Calculated properties

1. hexagonal-diamond Ge [P63/mmc]: HSE06 calculated E_gap 0.39 eV
2. Ga4PAs3 [Pm]: GW (G0W0@PBEsol) calculated E_gap 1.40 eV [lab value: Ga4PAs3 (alloy, F-43m): band gap 1.72 eV (film, photoluminescence)]
3. Rb4GeS4 [P-43m]: PBEsol enthalpy of formation -0.98 eV atom⁻¹
4. MoTaAs3 [C2/m], [100] axis strained uniaxially by -1%: PET-MAD-S 1.6 (machine-learned potential) volume 18.4 Å3/atom
5. TaCo4Al [P-3m1], FM: PBEsol net magnetization 0.29 μ_B/atom
6. Ta3W3C5 [Cm]: vdW-DF2 near-Fermi-level density of states (DOS, window half-width ≈ 0.4 eV) 0.393 states/eV per atom
7. HgGaS2Cl [P2/m], on the lattice of CdGaS2Cl: r2SCAN calculated E_gap 0.49 eV
8. PdAuAg6 [P4/mmm], -2.4% biaxial strain in the (001) plane: MACE-MPA-0 (machine-learned potential) E_strain 6.552 meV atom⁻¹, average in-plane normal stress (+ tensile, − compressive) -2.669 GPa
9. VNb2GeSi5 [I4mm], at 3 GPa: PBE lattice constant a 3.238 angstrom, lattice parameter c 24.43 angstrom, mass per unit volume 5.830 g/cm^3, mean nearest-neighbor separation 2.626 angstrom, minimum first-shell coordination distance d_min of Si 2.573 angstrom, d_max from Si to its first coordination shell 2.817 angstrom
10. CdSnPBi [R3m]: PET-OMAD-S (machine-learned potential) enthalpy of formation 0.03 eV atom⁻¹
11. Fe4Ni [Fmmm], under biaxial strain of -1% in the (001) plane: PET-OMat-S (machine-learned potential) E_strain 2.126 meV atom⁻¹, average in-plane normal stress (+ tensile, − compressive) -3.048 GPa
12. MgZnO2 [P-6m2]: r2SCAN volume 11.2 Å3/atom